DFT results

compound  symmetry  system  functional  remark  result  experiment
Ti5Zr  P-6m2  external pressure of 10 GPa  GGA-PBEsol  -  lattice constant a 2.865 Å; lattice constant c 13.78 Å; density 5.604 g/cm³; mean distance to the nearest neighbour 2.769 Å; shortest distance from Zr to its first shell of neighbours 2.865 Å; longest distance from Zr to its first shell of neighbours 2.979 Å  -
1T-chromium ditelluride  -  -  optB88-vdW  without LO-TO splitting  top optical phonon 218 cm⁻¹  -
Pb6SiO8  P63mc  -  GGA-PBE  -  mean electron mass 0.38 electron masses  -
TaSiC2  P-4m2  -  GGA-PBEsol  -  volume 12 Å³ per atom  -
Re4S5Se3  P3m1  -  PBE+D3(BJ)  -  density 9.036 g/cm³; mean distance to the nearest neighbour 2.443 Å; lattice constant a 3.138 Å; lattice constant c 24.61 Å; mean distance from the Re site to its 6 nearest neighbours 2.453 Å  -
cubic perovskite PbSnO3  Pm-3m  -  r²SCAN  -  volume 14 Å³ per atom  PbSnO3 (Fd-3m): volume 15.39 Å³/atom (diffraction)
GaZnAu  F-43m  -  MACE-MPA-0 (machine-learned potential)  -  bulk modulus 71 GPa  -
PbCsI2Br  Pmmm  input structure in space group P21/m  MACE-MPA-0 (machine-learned potential)  -  energy relative to the Pmmm structure 0.00 meV/atom  -
Hf3S5Se  -  two-dimensional (2D) nanosheet  rev-vdW-DF2  -  mean electron mass 0.42 electron masses  -
silver ferrite  Cmcm  uniaxially strained by +3% along [100], zero transverse strain  vdW-DF-C09  -  net moment 0.0 μB per atom  -
VOS  Cmmm  -  GGA-PBEsol  -  energy of formation -1.6 eV per atom  -
MgY2Se4  P3m1  external pressure of 1.5 GPa  GGA-PBE  -  volume 32 Å³ per atom  -
SnTiPb2O6  I4mm  ε_biax = +1.6% in the (001) plane  LDA  -  computed band gap 2.2 eV  -
Al8Te2Se5S  Pm  uniaxial strain ε = +1.5% along [100]  PBE+D3(BJ)  -  volume 26 Å³ per atom  -
MoW7  C2/m  uniaxial strain ε = +1.6% along [010]  GFN1-xTB (tight binding)  -  energy relative to the unstrained cell 4.760 meV/atom; uniaxial stress, positive in tension 5.404 GPa  -
Ni3Pt3Fe2  Cmmm  -  GGA-PBE  -  lattice constant a 7.587 Å; lattice constant b 7.608 Å; lattice constant c 3.645 Å; density 13.78 g/cm³; mean distance to the nearest neighbour 2.600 Å; shortest distance from Ni to its first shell of neighbours 2.567 Å  -
AgSiF6  P-1  -  GGA-PBEsol  -  volume 12 Å³ per atom  -
Zr4O7Te  Pmm2  uniaxial strain ε = +1.2% along [010]  GGA-PBEsol  -  density of states within about 0.4 eV of the Fermi level 0.070 states/eV per atom; energy relative to the unstrained cell 1.212 meV/atom; uniaxial stress, positive in tension 1.953 GPa  -
BST50  I4mm  uniaxial strain ε = +2% along [100]  GGA-PBE  doubtful  hole mass (harmonic mean over directions) 1.154 m_e  -
Hf3Si3N8  Imm2  external pressure of 8 GPa  r²SCAN  -  longest distance from Hf to its first shell of neighbours 2.204 Å; change in volume -3.347 %  -
corundum-type indium oxide  -  ε_biax = +2% in the (0001) plane  r²SCAN  -  computed band gap 1.6 eV  unstrained In2O3 (corundum (α), R-3c): optical gap 3.7 eV
B3 magnesium oxide  -  -  PET-OMat-S (machine-learned potential)  -  volume 12 Å³ per atom  MgO (Fm-3m): volume 9.33 Å³/atom (diffraction)
tsumoite (bismuth monotelluride)  -  under biaxial strain of +1.6% in the (0001) plane, other dimensions fixed  PET-MAD-S 1.6+D3(BJ) (machine-learned potential)  -  energy relative to the unstrained cell 4.274 meV/atom; mean in-plane stress, positive in tension 1.160 GPa  -
InGa5N6  Cm  +3% uniaxial strain along [100]  GFN1-xTB (tight binding)  -  volume 14 Å³ per atom  -